First-principles data

[HSE06] Na4BiInO6 [C2]: formation energy = -1.5 eV per atom
[PBEsol] ScTaO4 [I41md]: formation energy = -3.2 eV per atom
[r2SCAN] PdCa2SiC6 [P-6m2]: formation energy = -0.3 eV per atom
[r2SCAN] CaKP [P4/nmm]: formation energy = -1.0 eV per atom
[r2SCAN] PdCa2LiH6 [P4/mmm]: formation energy = -0.5 eV per atom
[r2SCAN+rVV10] CsNaPtP2 [Cmcm]: formation energy = -0.6 eV per atom
[r2SCAN] hafnium carbodiimide [C2/m]: formation energy = -0.5 eV per atom
[r2SCAN] Os3U3Sb4 [I-42d]: formation energy = -0.3 eV per atom
[r2SCAN+rVV10] KHBr2 [Pnma]: formation energy = -1.1 eV per atom
[r2SCAN] LiCuAl2 [P-3m1]: formation energy = -0.2 eV per atom
[r2SCAN] BaP2TeO8 [C2]: formation energy = -2.3 eV per atom
[r2SCAN+rVV10] BiThTe [I4/mmm]: formation energy = -1.1 eV per atom
[PBEsol] PtSr2SiC6 [P-6m2]: formation energy = -0.4 eV per atom
[r2SCAN] MoV4O13 [Pm]: formation energy = -2.4 eV per atom
[r2SCAN+rVV10] cubic Sc2O3 [Ia-3]: formation energy = -3.9 eV per atom [experiment: formation enthalpy -1909 kJ/mol (C-type (bcc), 298.15 K)]
[r2SCAN] silver antimonate [R-3c]: formation energy = -1.1 eV per atom
[r2SCAN] Zr3GeO8 [I-42m]: formation energy = -3.3 eV per atom
[r2SCAN+rVV10] AlSeCl [Pnma]: formation energy = -1.4 eV per atom
[r2SCAN+rVV10] BiRuZr [F-43m]: formation energy = -0.4 eV per atom
[vdW-DF-cx] bismuth telluroiodide [P-3m1]: formation energy = -0.3 eV per atom [experiment: BiTeI (P3m1): formation enthalpy -82.58 kJ/mol (298 K, EMF data of Aliev and Babanly 2008)]
[r2SCAN] Cu3NbS4 [I-42m]: formation energy = -0.7 eV per atom
[r2SCAN] InAgPd4Si [P4/mmm]: formation energy = -0.5 eV per atom
[r2SCAN+rVV10] osmium ditelluride [Pa-3]: formation energy = -0.1 eV per atom
[PBEsol] Al3PdBa [I4mm]: formation energy = -0.5 eV per atom
[r2SCAN+rVV10] TiWO2F6 [Amm2]: formation energy = -3.1 eV per atom
[r2SCAN] thallium monoselenide [Fm-3m]: formation energy = -0.3 eV per atom [experiment: TlSe (I4/mcm): formation enthalpy -14.57 kcal/mol, or -0.3159 eV/atom (298 K)]
[r2SCAN+rVV10] rock-salt SrTe [Fm-3m]: formation energy = -2.0 eV per atom
[r2SCAN] Al15YEr4 [R-3m]: formation energy = -0.5 eV per atom
[r2SCAN+D4] selenium disulfide [P-3m1]: formation energy = 0.3 eV per atom
[r2SCAN] ZrCuTlS3 [Cmcm]: formation energy = -1.2 eV per atom
[r2SCAN+rVV10] LaPSe2S2 [Pnnm]: formation energy = -1.2 eV per atom
[r2SCAN+rVV10] Cs2HfCl6 [Fm-3m]: formation energy = -2.4 eV per atom